Calculations on Ca2VN3 in C2/c (+2.25% biaxial strain in the (001) plane, other dimensions held) with GGA-PBEsol yield a strain energy per atom of 9.612 meV per atom and an average in-plane stress (tensile positive) of 4.693 GPa. Calculations on a freestanding sheet of SnSTe (lattice parameters set to MoSTe values) with r²SCAN yield a density of states within about 0.2 eV of the Fermi energy of 0.611 states/eV per atom. Calculations on α-germanium telluride ((0001)-plane biaxial strain: +2.25%, cell clamped out of plane) with HSE06@PBE yield a theoretical electronic band gap of 0.99 eV. As measured, unstrained GeTe (distorted rock salt, R3m) has a band gap of 0.6 eV. Calculations on CsCl-type HgMn in Pm-3m with GGA-PBEsol yield a lattice parameter a of 3.233 Å, a ρ of 12.55 g cm⁻³, an average nearest-neighbor distance ⟨d_NN⟩ of 2.800 Å, a minimum first-shell coordination distance d_min of Mn of 2.800 Å and a longest Mn bond length in the first coordination shell of 2.800 Å. In experiments on it, a = 3.315 Å (CsCl type). With PET-MAD-S 1.6 (machine-learned potential), we obtain for zirconium germanate (ZrGeO4) in I4_1/a (ε_biax = +2.4% in the (110) plane) a strain energy per atom of 13.26 meV per atom and an average in-plane stress (tensile positive) of 8.235 GPa. With PET-OMAD-S (machine-learned potential), we obtain for ordered Ge0.5Sn0.5S0.5Se0.5 in Pmm2 a mean atomic volume of 23.5 Å^3/atom. Calculations on cubic strontium titanate in Pm-3m (+2% strain applied along the [110] axis) with GGA-PBE yield a theoretical E_g (direct) of 2.095 eV. When unstrained SrTiO3 (cubic perovskite, Pm-3m) is measured, the smallest direct gap is 3.75 eV (Γ-Γ). Calculations on Au5Hg in P3m1 with GGA-PBEsol yield a density of states within about 0.4 eV of the Fermi energy of 0.302 states/eV per atom. Calculations on Ge2Sb2S5 in Cm (-0.8% strain applied along the [001] axis) with GGA-PBEsol yield a mean atomic volume of 22.3 Å^3/atom. With MACE-MPA-0+D3(BJ) (machine-learned potential), we obtain for Al2B3N4P in Imm2 a Debye temperature from elastic constants of 956.0 K. Calculations on Mn3Co2PtGe6 in Cmmm with GGA-PBEsol yield a ΔH_f of -0.20 eV/atom. Calculations on CsCl-type nitinol with revPBE yield a density of states within about 0.2 eV of the Fermi energy of 1.426 states/eV per atom. Calculations on Al4AsPO3 in P-6m2 with GGA-PBE yield a ΔH_f of -1.03 eV/atom. Calculations on lonsdaleite (carbon) in P6_3/mmc (ε_biax = +2% in the (0001) plane) with SCC-DFTB (tight binding) yield an orientationally averaged effective hole mass (harmonic average) of 0.563 m_0, a strain energy per atom of 19.90 meV per atom and an average in-plane stress (tensile positive) of 26.85 GPa. Measurements on unstrained C (diamond, Fd-3m) find a hole mass of 0.75 m_e (298 K). Calculations on Ni2CoGe6 in I4/mmm with GGA-PBE yield a density of states within about 0.2 eV of the Fermi energy of 0.411 states/eV per atom. Calculations on Ni3Al5 in P4/mmm (+2% biaxial strain in the (001) plane, other dimensions held) with PET-MAD-S 1.6 (machine-learned potential) yield a strain energy per atom of 8.086 meV per atom and an average in-plane stress (tensile positive) of 4.848 GPa. Calculations on gallium nitride (GaN) (+1.2% strain applied along the [1-100] axis) with HSE06@PBE yield a theoretical E_g (direct) of 3.134 eV. In experiments on unstrained GaN (2H, P63mc), the band gap is 3.4 eV. With optB88-vdW, we obtain for CaF2-type nickel disilicide a lowest optical phonon frequency at Γ (imaginary shown as negative) of 284.2 cm⁻¹. With GGA-PBE, we obtain for CdGaInO4 in R3m ([1-100], [11-20] shear strain component = +6.75%) (remark: doubtful: differences from other cells or methods may come from unequal k-meshes, smearings or other settings) an average electron effective mass of 0.14 m_0. With LDA, we obtain for ordered KCl0.75Br0.25 in Pmmm an orientationally averaged effective hole mass (harmonic average) of 0.910 m_0. With LDA, we obtain for yavapaiite-type MoBaP2O8 (ε_biax = +2% in the (001) plane) (remark: doubtful) a density of states within about 0.4 eV of the Fermi energy of 0.247 states/eV per atom and a DOS spin polarization near E_F of 89.22 %. With WC, we obtain for Fe3Co in R-3m a density of states within about 0.2 eV of the Fermi energy of 0.896 states/eV per atom, a mean magnitude of the group velocity on the Fermi surface of 3.608 10⁵ m/s, a DOS spin polarization near E_F of 4.28 % and a max. atomic spin moment m_s of 2.300 Bohr magnetons. With LDA, we obtain for ordered Si0.5Ge0.5 in P3m1 a mean atomic volume of 21.2 Å^3/atom. Calculations on cadmium metastannate (CdSnO3) in R32 with PBE+D3(BJ) (remark: doubtful: the gap is so narrow that the bands may be inverted) yield an average electron effective mass of 0.13 m_0. With GGA-PBEsol, we obtain for RuHfSr2O6 in I4/m (+2.4% strain applied along the [100] axis) a magnetic moment of 0.20 Bohr magnetons per atom. Calculations on AgLi2Ge in R-3m (pressurized to 6 GPa) with PET-OMAD-S (machine-learned potential) yield a mean atomic volume of 13.6 Å^3/atom. Experiment gives AgLi2Ge (R-3m) at ambient pressure a volume of 15.20 Å³/atom (150 K, diffraction). Calculations on TaNbCl8 in P422 with GGA-PBEsol (remark: doubtful: the gap is so narrow that the bands may be crossed or inverted) yield a theoretical electronic band gap of 0.03 eV. With GGA-PBE, we obtain for ordered Ga0.4Al0.6P0.6As0.4 in R3m (+1.5% strain applied along the [0001] axis) a mean atomic volume of 22.1 Å^3/atom. With WC, we obtain for wurtzite CdSe in P63mc an orientationally averaged effective hole mass (harmonic average) of 0.160 m_0. In experiments on it, the hole mass is 0.6 m_e. With PBE+D3(BJ), we obtain for sulfur (S) in P3_121 (remark: without LO-TO splitting) a top zone-centre optical mode of 464 cm⁻¹. In the lab, S (orthorhombic (rhombic), Fddd) shows a highest zone-centre phonon of 473 cm⁻¹ (polycrystal, 300 K, Raman-active Ag internal mode, Raman scattering). With SevenNet-0 (machine-learned potential), we obtain for MnMg7As4 in P-42m (pressurized to 2 GPa) (remark: doubtful: it relaxed to a cell whose proportions differ from the given one's by over 8%) a mean atomic volume of 21.7 Å^3/atom. Calculations on ordered Cd0.25Zn0.75S0.5Se0.5 in R3m with MACE-MPA-0 (machine-learned potential) yield a compression modulus of 57 GPa.